{"formula": "ordered TaW0.5Mo0.5", "sg": "P4mm, #99", "case": "(110) surface plane, 6.8 Å film", "xc": "v2-sregTM", "average DOS within approximately ±0.2 eV of the Fermi level [states/eV per atom]": 1.030}
{"formula": "PdNiAuIn2", "sg": "P3m1", "case": "(11-20) surface, 8.7 Å film", "xc": "r2SCAN+rVV10", "E_surf [J m-2]": 1.29}
{"formula": "Ta2La3N6", "sg": "I4/mmm, #139", "case": "(101) surface plane, 11.9 Å film", "xc": "HSE", "electron work function [eV]": 2.29}
{"formula": "ordered Mg0.8Zn0.2Cu", "sg": "P4/mmm, #123", "xc": "SevenNet-0 (machine-learned potential)", "G_Hill [GPa]": 22.40, "Young's modulus (Voigt–Reuss–Hill average) [GPa]": 61.34, "elastic tensor component C11 [GPa]": 90.05, "elastic tensor component C12 [GPa]": 72.43, "elastic tensor component C13 [GPa]": 71.51, "elastic tensor component C33 [GPa]": 91.53}
{"formula": "Be2MgZn5S8", "sg": "Amm2", "xc": "MACE-MPA-0 (machine-learned potential)", "shear sound speed (polycrystalline) [km s⁻¹]": 3.199, "Debye characteristic temperature from elastic data [K]": 399.0}
{"formula": "CaBa2S3", "sg": "P-3m1, #164", "case": "lanthanum replacing barium (La_Ba), 12.5% La", "xc": "HSE", "theoretical largest energy gap near the Fermi level [eV]": 2.805, "theoretical gap between the highest occupied and lowest unoccupied levels [eV]": 0.000}
{"formula": "Mo2TiSi2C5", "sg": "R3m, #160", "xc": "BEEF-vdW", "average DOS within approximately ±0.4 eV of the Fermi level [states/eV per atom]": 0.389}
{"formula": "V3Co13", "sg": "Amm2", "case": "neutral H interstitial, 32-atom cell, V-rich", "xc": "r²SCAN", "remark": "doubtful: it includes the strain energy of another functional's geometry", "E_form [eV]": 0.25}
{"formula": "Zn2HgS3", "sg": "R3m, #160", "case": "(11-20) surface plane, 7.8 Å film", "xc": "GGA-PBEsol", "theoretical band gap [eV]": 1.74}
{"formula": "AlCuPd2", "sg": "Pmmm, #47", "xc": "GGA-PBEsol", "remark": "doubtful: it relaxed to a cell whose proportions differ from the given one's by over 8%", "volume [Å³ per atom]": 13.4}
{"formula": "ordered Ti5Ge1.5Si1.5", "sg": "Amm2, #38", "case": "neutral titanium-site vacancy (V_Ti) (next to 2 Ge, 3 Si and 10 Ti), 32-atom cell", "xc": "r²SCAN", "average outward breathing displacement of the defect's nearest neighbours [Å]": 0.001, "largest atomic shift in the host crystal [Å]": 0.105}
{"formula": "InAuY", "sg": "P31m, #157", "case": "neutral gold-on-indium antisite (Au_In), 27-atom cell, from the pure elements", "xc": "HSE", "remark": "doubtful: it includes the strain energy of another functional's geometry", "E_form [eV]": 0.13}
{"formula": "Hf3C2Sn", "sg": "P63/mmc", "case": "Bi substituting for Sn, 1 in 6", "xc": "r²SCAN", "substitution energy E_sub [eV]": 0.77}
{"formula": "NiTi", "sg": "P21/m", "case": "(100) surface, 11.3 Å film", "measured": "bulk NiTi (martensite, P21/m): band gap 0 eV (metallic, no gap)", "xc": "r²SCAN", "theoretical band gap [eV]": 0.00}
{"formula": "Co4HfAs2", "sg": "P42/mnm, #136", "case": "silicon replacing arsenic (Si_As), 1 in 8", "xc": "PBEsol+DMFT", "maximum dynamically screened moment of a d shell in the paramagnetic state [Bohr magnetons]": 0.402, "largest equal-time local magnetic moment of any d shell [Bohr magnetons]": 1.468}
{"formula": "ordered ZnS0.5Se0.5", "sg": "Cm, #8", "case": "neutral selenium interstitial (Se_i), 24-atom cell, from the pure elements", "xc": "GGA-PBEsol", "E_form [eV]": 2.67}
{"formula": "GaNiHf", "sg": "P-62m, #189", "case": "(10-10) surface plane, 17.6 Å film", "xc": "r²SCAN", "average DOS within approximately ±0.2 eV of the Fermi level [states/eV per atom]": 0.433}
{"formula": "Mg2SiO4 (dimagnesium silicate)", "sg": "P-3m1, #164", "case": "copper replacing silicon (Cu_Si), 1 in 6", "xc": "HSE", "unit-cell edge length a [Å]": 5.955, "lattice constant c [Å]": 4.807, "mean dopant–neighbour distance over the 4 closest atoms [Å]": 1.827, "ΔV_atom/V_atom [%]": 0.957}
{"formula": "AlZnTi3", "sg": "Cmcm, #63", "case": "(001) surface plane, 7.8 Å film", "xc": "HSE12", "theoretical band gap [eV]": 0.00}
{"formula": "GaZnMn4C2", "sg": "P-6m2, #187", "case": "(11-20) surface plane, 4.3 Å film", "xc": "GGA-PBEsol", "average DOS within approximately ±0.2 eV of the Fermi level [states/eV per atom]": 0.648, "near-EF spin polarization [%]": -16.23, "largest atomic spin magnetic moment [Bohr magnetons]": 2.414}
{"formula": "Ti2V2CrC5", "sg": "R3m", "xc": "r²SCAN", "average DOS within approximately ±0.4 eV of the Fermi level [states/eV per atom]": 0.394, "near-EF spin polarization [%]": 15.59, "largest atomic spin magnetic moment [Bohr magnetons]": 1.931}
{"formula": "orthorhombic silver aluminium oxide", "measured": "band gap 2.95 eV (powder)", "xc": "HSE", "theoretical largest energy gap near the Fermi level [eV]": 2.404, "theoretical gap between the highest occupied and lowest unoccupied levels [eV]": 2.404}
{"formula": "BaZnO2 (barium zinc oxide)", "sg": "Pna21, #33", "case": "(100) surface plane, 6.3 Å film", "xc": "HSE", "E_surf [J m-2]": 0.41}
{"formula": "Pd2Sc3", "sg": "P4/mmm, #123", "case": "(101) surface plane, 12.8 Å film", "xc": "N12", "electron work function [eV]": 3.48}
{"formula": "chalcopyrite CdSiAs2", "sg": "I-42d", "measured": "band gap 1.55 eV (chalcopyrite, at Γ)", "xc": "HSE", "theoretical largest energy gap near the Fermi level [eV]": 1.439, "theoretical gap between the highest occupied and lowest unoccupied levels [eV]": 1.439}
{"formula": "In3P2As", "sg": "Pm, #6", "case": "neutral indium interstitial (In_i), 24-atom cell, from the pure elements", "xc": "GGA-PBEsol", "remark": "doubtful", "E_form [eV]": 3.04}
{"formula": "In7AsSb6", "sg": "Cm, #8", "case": "lead replacing indium (Pb_In) (site 7 of 7), 1 in 21", "xc": "HSE", "remark": "doubtful: it includes the strain energy of another functional's geometry", "substitution energy E_sub [eV]": 1.24}
{"formula": "TlO3Cl", "sg": "R3m", "xc": "HSE", "remark": "doubtful: it relaxed to a cell whose proportions differ from the given one's by over 8%", "effective mass of electrons [m₀]": 0.70}
{"formula": "FeMnSr2O6", "sg": "P4/mmm, #123", "case": "neutral manganese-site vacancy (V_Mn), 40-atom cell, from the pure elements", "xc": "OFR2", "remark": "doubtful: it includes the strain energy of another functional's geometry", "E_form [eV]": 7.29}
{"formula": "Bi2InS4Cl", "sg": "C2/m", "case": "(010) surface, 9.7 Å film", "xc": "mBEEF", "theoretical direct band gap [eV]": 1.861}
{"formula": "Rh6FeNb", "sg": "P4/mmm, #123", "case": "neutral iron-on-niobium antisite (Fe_Nb), 32-atom cell, from the pure elements", "xc": "MACE-MPA-0 (machine-learned potential)", "E_form [eV]": 2.00}
{"formula": "InPS2Se2", "sg": "C2, #5", "xc": "GGA-PBEsol", "remark": "without LO-TO splitting", "highest Γ-point phonon frequency [cm⁻¹]": 532}